DFT results

Sc2MgC4 (P2/m, No. 10)
functional: r2SCAN meta-GGA
total magnetic moment per atom: 0.00 Bohr magnetons per atom

BaGe2As2 (P4_2mc, No. 105)
functional: HSE06 hybrid DFT
total magnetic moment per atom: 0.00 Bohr magnetons per atom

Ba3SrSi8 (P-4m2)
functional: r2SCAN meta-GGA
total magnetic moment per atom: 0.00 Bohr magnetons per atom

Mn2Ti3GeO12 (Cmmm, No. 65)
functional: r2SCAN+U
total magnetic moment per atom: 0.00 Bohr magnetons per atom

LiGa2Al3O8 (P4_332, No. 212)
functional: r2SCAN meta-GGA
total magnetic moment per atom: 0.00 Bohr magnetons per atom

perovskite copper(II) selenite
functional: r2SCAN+U
total magnetic moment per atom: 0.20 Bohr magnetons per atom
observed: saturation moment per atom 0.16 μB (powder, SQUID magnetometry in 1 T)

W2SeS3 (P6_3/mmc, No. 194)
functional: r2SCAN+D4
total magnetic moment per atom: 0.00 Bohr magnetons per atom

GeWO4 (P2_13, No. 198)
functional: r2SCAN+U
total magnetic moment per atom: 0.00 Bohr magnetons per atom

NaInSnP2 (R3m, No. 160)
functional: r2SCAN+rVV10
total magnetic moment per atom: 0.00 Bohr magnetons per atom

Mg2SeS (P-4m2)
functional: r2SCAN+rVV10
total magnetic moment per atom: 0.00 Bohr magnetons per atom

CaLaAgSeS2 (R3m, No. 160)
functional: r2SCAN meta-GGA
total magnetic moment per atom: 0.00 Bohr magnetons per atom

CaGd2ThAs4 (I4/mmm, No. 139)
functional: r2SCAN meta-GGA
total magnetic moment per atom: 0.00 Bohr magnetons per atom

Sr3Hf2O7 (Cmc21)
functional: r2SCAN meta-GGA
total magnetic moment per atom: 0.00 Bohr magnetons per atom

Ba3Ga2Ge4 (I41/amd)
functional: r2SCAN meta-GGA
total magnetic moment per atom: 0.00 Bohr magnetons per atom

Zr5IrSb3 (P6_3/mcm, No. 193)
functional: r2SCAN meta-GGA
total magnetic moment per atom: 0.00 Bohr magnetons per atom

ZrNb2 (P-3m1, No. 164)
functional: r2SCAN+rVV10
total magnetic moment per atom: 0.00 Bohr magnetons per atom

ScCo4In (F-43m, No. 216)
functional: r2SCAN meta-GGA
total magnetic moment per atom: 1.07 Bohr magnetons per atom

Fe3Al2Si3 (P-1)
functional: r2SCAN meta-GGA
total magnetic moment per atom: 0.00 Bohr magnetons per atom

Cu37Ga9Si6 (P3, No. 143)
functional: r2SCAN meta-GGA
total magnetic moment per atom: 0.00 Bohr magnetons per atom

Ge9Si (R3m, No. 160)
functional: r2SCAN meta-GGA
total magnetic moment per atom: 0.00 Bohr magnetons per atom

MoIrGa (F-43m, No. 216)
functional: r2SCAN+rVV10
total magnetic moment per atom: 0.00 Bohr magnetons per atom

CrB-type YCo
functional: r2SCAN meta-GGA
total magnetic moment per atom: 0.00 Bohr magnetons per atom
observed: YCo (amorphous): saturation moment per atom 0.3 μB (film, 4.2 K)

MgHfNbN3 (Imm2, No. 44)
functional: DFT (PBEsol)
total magnetic moment per atom: 0.00 Bohr magnetons per atom

Fe2ZnGa5 (P4_2/m, No. 84)
functional: r2SCAN meta-GGA
total magnetic moment per atom: 0.00 Bohr magnetons per atom

Y4Al2O (I4/mmm)
functional: r2SCAN meta-GGA
total magnetic moment per atom: 0.00 Bohr magnetons per atom

IrV3O8 (Pmmm, No. 47)
functional: r2SCAN+U
remark: the magnetic order is undecided
total magnetic moment per atom: 0.27 Bohr magnetons per atom

MnNi2Al3 (Cmmm, No. 65)
functional: r2SCAN meta-GGA
remark: the magnetic order is undecided
total magnetic moment per atom: 0.56 Bohr magnetons per atom

Nd3AlSe6 (Cmc2_1, No. 36)
functional: HSEsol
remark: 4f moments left out
total magnetic moment per atom: 0.00 Bohr magnetons per atom

GdAsO (Amm2)
functional: r2SCAN meta-GGA
remark: the magnetic order is undecided
total magnetic moment per atom: 0.00 Bohr magnetons per atom

WReB8 (P-6m2, No. 187)
functional: r2SCAN meta-GGA
total magnetic moment per atom: 0.00 Bohr magnetons per atom

RbNa2PO4 (Pmn2_1, No. 31)
functional: r2SCAN meta-GGA
total magnetic moment per atom: 0.00 Bohr magnetons per atom

Li2BeSi4C8 (Imm2, No. 44)
functional: r2SCAN meta-GGA
total magnetic moment per atom: 0.00 Bohr magnetons per atom